| Compound | Space group | Functional | V/N [Å³/atom] | experimental value |
|---|---|---|---|---|
| Mn$_{4}$N | Pm$\bar{3}$m | SevenNet-l3i5 (machine-learned potential) | 10 | volume 11.57 Å³/atom (diffraction) |